Simulation summary

Q: What does MS2 give for a two-dimensional structure of SnGeS2Se2 (uniaxial strain of +2% parallel to the shortest primitive vector)?
A: The EA is 5.64 eV.

Q: What does PET-OMat-S (machine-learned potential) give for CrMnPBi (P3m1, No. 156)?
A: The bulk modulus B is 63 GPa.

Q: What does AM05 give for Rh3PtNi2Al6 (P4mm, No. 99) ((001) biaxial strain, ε = -2.25%)?
A: The volume per atom is 12.7 Å³/atom.

Task: estimate the PBE+D3(BJ) result for ordered GaTe0.5Se0.5 (P-6m2, No. 187) (P-6m2 configuration, 35% heteroatomic pairs).
Answer: formation energy per atom -0.41 eV/atom

Q: What does PBE give for ordered Hf0.75Ti0.25O2 (Amm2, No. 38) (remark: doubtful: it includes the strain energy of another functional's geometry)?
A: The formation energy per atom is -3.38 eV/atom.

Task: estimate the rSCAN result for tetrataenite (FeNi).
Answer: volume per atom 11.1 Å³/atom
When FeNi (P4/mmm) is measured, the volume is 11.49 Å³/atom (diffraction).

Task: estimate the r2SCAN result for Zr3VO8 (Pm-3m, No. 221) (pressurized to 8 GPa).
Answer: net magnetic moment μ 0.08 μ_B/atom

Q: What does r2SCAN give for a two-dimensional structure of NbSSe (biaxial in-plane strain ε = +1.5%)?
A: The density of states N(E) averaged over approximately EF ± 0.2 eV is 0.974 states/eV per atom, the ΔE vs. the undeformed cell is 6.701 meV atom⁻¹ and the average in-plane stress (tensile positive) is 1.976 N/m.

Q: What does MACE-MPA-0 (machine-learned potential) give for wurtzite ZnTe (P63mc, No. 186)?
A: The volume per atom is 29.9 Å³/atom.
Experiment gives it a volume of 27.59 Å³/atom (diffraction).

Q: What does rev-vdW-DF2 give for MgCu2O3 (P4mm, No. 99) (pressurized to 6 GPa) (remark: doubtful)?
A: The density of states N(E) averaged over approximately EF ± 0.4 eV is 0.335 states/eV per atom.

Q: What does PBE+D3(BJ)-ATM give for LiScS2 (R-3m) (-3% biaxial strain in the (0001) plane) (remark: without LO-TO splitting)?
A: The top zone-centre optical mode is 391 cm-1.

Task: estimate the PET-OMat-S (machine-learned potential) result for MoSSe (P-6m2, No. 187) (remark: doubtful: it includes the strain energy of another functional's geometry).
Answer: formation energy per atom -0.75 eV/atom